DFT results

Crystal & Symmetry & Case & experiment & Method & Remark & Result \\
\hline
Ti3NiSi8 & Pm-3m & on the lattice of Co3NiSi8 & - & vdW-DF-C09 & - & density of states within about 0.4 eV of the Fermi level 0.568 states/eV per atom \\
strontium lanthanum gallate & I4mm & -1.5% (100) biaxial strain & - & DFT (PBEsol) & - & volume 12.9 Å³ per atom \\
In$_{2}$AlSbAs$_{2}$ & Imm2 & in the In$_{2}$GaSbAs$_{2}$ lattice & - & DFT (PBEsol) & - & shear modulus (Hill average) 27.72 GPa; Young's modulus (Hill average) 71.41 GPa; Poisson's ratio (Hill average) 0.288; longitudinal speed of sound in a polycrystal 4.244 km/s; transverse speed of sound in a polycrystal 2.316 km/s; elastic Debye temperature 252.4 K \\
GeSiO$_{4}$ & P2$_{1}$ & +1.6% (001) biaxial strain & - & HSE06@PBE & - & theoretical smallest direct gap 6.074 eV \\
oldhamite (calcium sulphide) & - & +2.4% (111) biaxial strain & - & PET-OMat-S (machine-learned potential) & - & energy relative to the unstrained cell 8.700 meV/atom; mean in-plane stress, positive in tension 2.419 GPa \\
MgZnO$_{2}$ & P3m1 & +1.6% (0001) biaxial strain & MgZnO2 (alloy, P63mc): band gap 4.5 eV (film) & DFT (PBEsol) & - & theoretical smallest direct gap 1.324 eV \\
hexagonal close-packed magnesium metal & - & +3% (10$\bar{1}$0) biaxial strain & - & DFT (r2SCAN) & - & lowest optical phonon at the zone centre (negative if imaginary) 116.5 cm⁻¹ \\
Mg2CuGeO4 & Cm & +1.5% uniaxial strain along [001] & - & rev-vdW-DF2 & - & longest distance from Mg to its first shell of neighbours 2.149 Å; mean transverse strain -0.320 % \\
GaAl$_{2}$P$_{3}$ & P3m1 & (0001) biaxial strain, ε$_{∥}$ = -2.4%, ε$_{⊥}$ = 0 & - & GFN1-xTB (tight binding) & - & energy relative to the unstrained cell 13.73 meV/atom; mean in-plane stress, positive in tension -4.578 GPa \\
KNaCl$_{2}$ & R$\bar{3}$m & - & - & DFT (PBE) & - & energy of formation -1.90 eV per atom \\
Ba$_{2}$LuCr$_{3}$O$_{8}$ & P4/mmm & - & - & PBE+U & - & volume 13.0 Å³ per atom \\
GeSiC$_{2}$ & P3m1 & - & - & DFT-LDA & - & energy of formation 0.08 eV per atom \\
Ge$_{3}$Si$_{3}$N$_{8}$ & C2 & -2% (010) biaxial strain & - & PBE0@PBE & - & theoretical band gap 5.32 eV \\
PtCuAl3 & P3m1 & +1% biaxial strain in the (0001) plane & - & PET-OMAD-S (machine-learned potential) & - & energy relative to the unstrained cell 2.324 meV/atom; mean in-plane stress, positive in tension 2.382 GPa \\
Sr$_{2}$ZrTiO$_{6}$ & I4/m & ε_[110] = -1.5%, uniaxial & - & rev-vdW-DF2 & doubtful & hole mass (harmonic mean over directions) 1.969 m_e \\
niobium phosphide & I4$_{1}$md & - & bulk modulus 207 GPa (synchrotron XRD in a diamond anvil cell) & DFT (PBEsol) & - & bulk modulus 202 GPa \\
Ga$_{6}$PNAs$_{3}$Sb & Cm & +1% (010) biaxial strain & - & MACE-MPA-0 (machine-learned potential) & - & energy relative to the unstrained cell 1.699 meV/atom; mean in-plane stress, positive in tension 1.226 GPa \\
Y$_{2}$InAlN$_{4}$ & P2/m & - & - & DFT (PBEsol) & - & elastic Debye temperature 543.9 K \\
baddeleyite (zirconium dioxide) & - & +3% (001) biaxial strain & - & BLYP & doubtful & hole mass (harmonic mean over directions) 2.622 m_e \\
In$_{6}$N$_{5}$P & P3m1 & -0.8% (0001) biaxial strain & - & GFN1-xTB (tight binding) & - & volume 18.6 Å³ per atom \\
Al3PAs2 & P3m1 & on the lattice of Ga3PAs2 & - & WC & - & hole mass (harmonic mean over directions) 0.265 m_e \\
HfTiNbN$_{3}$ & Imm2 & - & - & WC & - & theoretical band gap 0.00 eV \\
Sc$_{4}$AlN$_{5}$ & C2/m & - & - & optB88-vdW & doubtful: the gap is so narrow that the bands may be inverted & hole mass (harmonic mean over directions) 0.392 m_e \\
Fe$_{3}$Co$_{2}$Ni & Cmmm & - & - & DFT (PBEsol) & doubtful: it includes the strain energy of another functional's geometry & energy of formation 0.04 eV per atom \\